Computed values

| Crystal | Symmetry | measured | Functional | Remark | Result |
|---|---|---|---|---|---|
| alpha-SrSiO3 | C2/c | a = 12.305, b = 7.129, c = 10.861 Å (single crystal, single-crystal diffraction, on the paper's own axes) | r2SCAN+D3 | - | lattice constant a 12.282 Å; lattice constant b 7.115 Å; lattice constant c 10.870 Å; cell angle β 111.55 degrees |
| D024 HfPd3 | P63/mmc | a = 5.593, c = 9.193 Å (D0_24) | revPBE+D3 | - | lattice constant a 5.576 Å; lattice constant c 9.144 Å |
| rhombohedral S | R-3 | a = 10.818, c = 4.28 Å | revTPSS | it relaxed far from the starting structure | lattice constant a 11.070 Å; lattice constant c 6.201 Å |
| K2Ca(CO3)2 | R-3m | a = 5.38, c = 18.12 Å (X-ray diffraction) | rev-vdW-DF2 | - | lattice constant a 5.398 Å; lattice constant c 17.889 Å |
| distorted rutile MoO2 | - | a = 5.61, b = 4.85, c = 5.62 Å (monoclinic MoO2, powder, P21/c setting, XRD Rietveld refinement, on the paper's own axes) | r2SCAN+rVV10 | - | lattice constant a 5.520 Å; lattice constant b 4.867 Å; lattice constant c 5.622 Å; cell angle β 120.15 degrees |
| calcite-type FeCO3 | - | a = 4.689, c = 15.373 Å (siderite) | r²SCAN | - | lattice constant a 4.679 Å; lattice constant c 15.269 Å |
| ThSi2-type BaGe2 | - | a = 4.755, c = 14.731 Å (diffraction) | BEEF-vdW | - | lattice constant a 4.840 Å; lattice constant c 15.003 Å |
| ReB4 | P63/mmc | a = 2.93, c = 10.815 Å (hexagonal, puckered boron layers linked by B2 dumbbells, 300 K, synchrotron powder XRD) | vdW-DF3-opt2 | - | lattice constant a 2.926 Å; lattice constant c 10.819 Å |
| NZP-type RbTi2P3O12 | - | a = 8.29, c = 23.53 Å (295 K, diffraction) | r2SCAN0 | - | lattice constant a 8.277 Å; lattice constant c 23.494 Å |
| GdFe3B4O12 | No. 155 | a = 9.52, c = 7.544 Å (trigonal huntite type, single crystal, 293 K, hexagonal setting, single-crystal X-ray diffraction) | LDA | - | lattice constant a 9.467 Å; lattice constant c 7.424 Å |
| tetragonal TlSe | - | a = 8.036, c = 7.014 Å (TlSe type (tI16)) | HSE06 | - | lattice constant a 8.194 Å; lattice constant c 7.074 Å |
| CrSc3O6 | No. 148 | a = 8.82, c = 10.22 Å | rev-vdW-DF2 | - | lattice constant a 8.777 Å; lattice constant c 10.210 Å |
| CsGeI3 | No. 160 | a = 8.358, c = 10.61 Å (293 K, diffraction) | r2SCAN0 | - | lattice constant a 8.428 Å; lattice constant c 10.896 Å |
| Cr5Si3 | I4/mcm | a = 9.17, c = 4.636 Å (tetragonal, X-ray diffraction) | revPBE | - | lattice constant a 9.110 Å; lattice constant c 4.602 Å |
| CuGd2O4 | No. 139 | a = 3.89, c = 11.85 Å (tetragonal) | HSEsol | - | lattice constant a 3.851 Å; lattice constant c 11.732 Å |
| WCa3O6 | No. 14 | a = 5.546, b = 5.809 Å (powder X-ray diffraction, on the paper's own axes) | HSE06 | - | lattice constant a 5.528 Å; lattice constant b 5.803 Å; lattice constant c 9.707 Å |
| ScGdS3 | No. 62 | a = 7.036, b = 9.457, c = 6.383 Å (diffraction, on the paper's own axes) | HSE06 | - | lattice constant a 7.041 Å; lattice constant b 9.522 Å; lattice constant c 6.422 Å |
| ZrCuCsS3 | No. 63 | a = 3.781 Å (single crystal, 293 K, single-crystal X-ray diffraction, on the paper's own axes) | PBE0 | - | lattice constant a 3.791 Å; lattice constant b 15.536 Å; lattice constant c 9.841 Å |
| Ir2La | No. 227 | a = 7.686 Å (C15 Cu2Mg type) | PBE | - | lattice constant a 7.738 Å |
| SnCu2Tl2S4 | No. 72 | a = 5.379, b = 11.268, c = 13.413 Å (175 K, diffraction, on the paper's own axes) | r²SCAN | - | lattice constant a 5.291 Å; lattice constant b 11.519 Å; lattice constant c 13.620 Å |
| AuCl3 | No. 14 | a = 6.57, b = 11.04, c = 6.44 Å (X-ray cell quoted from Acta Cryst. 11, on the paper's own axes) | r2SCANh | - | lattice constant a 6.733 Å; lattice constant b 11.158 Å; lattice constant c 6.568 Å; cell angle β 113.90 degrees |
| FeB-type HfSi | - | a = 6.889, b = 3.772, c = 5.223 Å (diffraction, on the paper's own axes) | r2SCAN-L | - | lattice constant a 6.882 Å; lattice constant b 3.781 Å; lattice constant c 5.225 Å |
| D019 Al3La | - | a = 6.662, c = 4.609 Å (hexagonal, Mg3Cd type) | r2SCAN+rVV10 | - | lattice constant a 6.707 Å; lattice constant c 4.564 Å |
| BiCu3O8Se2Cl | No. 59 | a = 6.354, b = 9.63, c = 7.22 Å (diffraction, on the paper's own axes) | HSE06+D3 | - | lattice constant a 6.313 Å; lattice constant b 9.576 Å; lattice constant c 7.162 Å |
| HgGdCsSe3 | No. 63 | a = 4.238, b = 15.73, c = 11.011 Å (153 K, diffraction, on the paper's own axes) | r2SCANh | - | lattice constant a 4.304 Å; lattice constant b 16.082 Å; lattice constant c 11.199 Å |
| Al2MnO4 spinel | - | a = 8.27 Å (galaxite (spinel)) | PBEsol | - | lattice constant a 8.189 Å |
| monoclinic Al2SrO4 | - | a = 8.447, b = 8.816, c = 5.163 Å (diffraction, on the paper's own axes) | MS2 | - | lattice constant a 5.162 Å; lattice constant b 8.797 Å; lattice constant c 8.437 Å; cell angle β 93.51 degrees |
| HgBaSe2 | No. 26 | a = 4.358, b = 14.881, c = 7.59 Å (153 K, diffraction, on the paper's own axes) | vdW-DF-cx | - | lattice constant a 4.361 Å; lattice constant b 14.801 Å; lattice constant c 7.552 Å |
| TaYSr2O6 | No. 14 | - | revPBE | - | lattice constant a 5.879 Å; lattice constant b 5.964 Å; lattice constant c 10.201 Å; cell angle β 124.99 degrees |
| Cu2Y | No. 74 | a = 4.308, b = 6.891, c = 7.303 Å (diffraction, on the paper's own axes) | vdW-DF2 | - | lattice constant a 4.350 Å; lattice constant b 7.266 Å; lattice constant c 7.531 Å |
| vacancy-ordered double perovskite Cs2TeBr6 | No. 225 | a = 10.888 Å (diffraction) | LDA | - | lattice constant a 10.568 Å |
| scheelite-type GdLiF4 | - | - | LAK | - | lattice constant a 5.213 Å; lattice constant c 11.043 Å |